Formula	Space group	System	measured	Method	V/N [A^3/atom]
wurtzite cadmium sulfide	-	uniaxial strain ε = -2.4% along [0001]	unstrained CdS (P63mc): volume 25.12 Å³/atom (diffraction)	Stillinger-Weber (force field)	24
rock-salt YSb	Fm-3m	at 2 GPa	YSb (Fm-3m) at ambient pressure: volume 29.28 Å³/atom (diffraction)	DFT-PBEsol	28